Within PET-OMAD-S (machine-learned potential), In6AlSb7 (I-4m2) is found to have a cell volume per atom of 33.8 Å^3/atom. Within r²SCAN, In4AlGaAs4Sb2 (P3m1) (-2.4% strain applied along the [1-100] axis) is found to have a cell volume per atom of 28.4 Å^3/atom. Measurements on unstrained GaCl2 (Pnna) find a volume of 27.92 Å³/atom (diffraction). GaCl2 (Pnna) ((001) plane strained biaxially by +3%) was studied in GGA-PBEsol, where its cell volume per atom equals 27.8 Å^3/atom. TiF2Br2 (Cmmm) was studied in PBE+D3(BJ), where its cell volume per atom equals 24.5 Å^3/atom. Within SevenNet-0 (machine-learned potential), NbZrO4 (P-4m2) (-2.4% biaxial strain in the (001) plane) is found to have a cell volume per atom of 11.1 Å^3/atom. Within PET-MAD-S 1.6 (machine-learned potential), CdZnSSe (P3m1) ((0001) plane strained biaxially by -0.75%) is found to have a cell volume per atom of 23.8 Å^3/atom. PbAgOF (P4/nmm) was studied in GGA-PBE, where its cell volume per atom equals 16.0 Å^3/atom. Ba2FeNbO6 (Amm2) (FM) was studied in GGA-PBE, where its cell volume per atom equals 13.7 Å^3/atom. Within GGA-PBEsol, Ta3NbN4O4 (Cm) is found to have a cell volume per atom of 13.4 Å^3/atom. As measured, InN (P63mc) has a volume of 15.39 Å³/atom (diffraction). InN (F-43m) was studied in r²SCAN, where its cell volume per atom equals 15.7 Å^3/atom. Within GGA-PBEsol, W3CoSi8 (Immm) is found to have a cell volume per atom of 13.1 Å^3/atom. Within PET-OMAD-S (machine-learned potential), ordered SnS0.5Te0.5 (Pm) ((010) plane strained biaxially by -0.75%) is found to have a cell volume per atom of 28.8 Å^3/atom.